DFT results

| Formula | Symmetry | Case | experimental value | Functional | Cell volume per atom [Å³/atom] |
|---|---|---|---|---|---|
| tetragonal CsAgSe | P4/nmm | - | - | r2SCANh | 30.8 |
| tetragonal Cu2CaGeTe4 | I-42m | ε_biax = -2.4% in the (100) plane | - | GAM | 32.5 |
| tetragonal Ba2LaAgF8 | I4/mmm | - | - | PET-MAD-S 1.6 (machine-learned potential) | 17.9 |
| CaHfGeO5 | C2/c | +2% biaxial strain in the (001) plane | - | PBEsol | 13.5 |
| hexagonal Mn2N | P6_3/mmc | at a pressure of 6 GPa | - | HISS | 8.4 |
| orthorhombic Zn2Al | Cmmm | - | - | r2SCAN+D3(BJ)-ATM | 14.8 |
| tetragonal BaBe2PAs | I4mm | - | - | HSE06 | 18.7 |
| cubic Ta3NbCo4Ge4 | P-43m | [110] axis strained uniaxially by -0.5% | - | HSE12 | 14.8 |
| rhombohedral In5As2Sb3 | R3m | ε_biax = -0.75% in the (11-20) plane | - | PBEsol | 31.7 |
| chalcopyrite CuBSe2 | I-42d | - | - | PBEsol+D3 | 16.5 |
| orthorhombic Cs2SnSb2 | Ibam | - | - | PET-OMAD-S (machine-learned potential) | 45.6 |
| rhombohedral LaScSe2 | R-3m | - | - | MS-B86bl | 24.2 |
| rhombohedral InGa4P2Bi3 | R3m | - | - | PBEsol | 27.9 |
| rhombohedral Na2MgC2O6 | R-3m | - | Na2MgC2O6 (R-3): volume = 10.54 Å³/atom (diffraction) | MACE-MPA-0 (machine-learned potential) | 11.2 |
| tetragonal Hf2MoAg | P4/mmm | - | - | PET-MAD-S 1.6 (machine-learned potential) | 19.0 |
| MgAl2O4 spinel | Fd-3m | +1.2% uniaxial strain along [111] | unstrained MgAl2O4 (Fd-3m): volume = 9.45 Å³/atom (diffraction) | r²SCAN | 9.5 |
| orthorhombic Ba2Rh2Si5Ge | Amm2 | - | - | BEEF-vdW | 20.0 |
| monoclinic Mg2RuInGa2 | C2/m | - | - | SevenNet-0 (machine-learned potential) | 18.8 |
| AgCuZnAl | F-43m | - | - | LDA | 13.7 |
| Sr2Ru2NiIrAs4 | C222 | -2.4% biaxial strain in the (010) plane | - | PBEsol | 18.8 |
| tetragonal Mg2SeS | P-4m2 | superlattice period 4 + 4 | - | WC | 25.0 |
| orthorhombic Ga4AlSb4As | Imm2 | - | - | r²SCAN | 27.7 |
| alpha-rhombohedral B | - | [11-20] axis strained uniaxially by +0.75% | unstrained B (R-3m): volume = 7.32 Å³/atom (diffraction) | PBEsol | 7.2 |
| tetragonal NbNi4 | I4/m | - | - | HISS | 11.5 |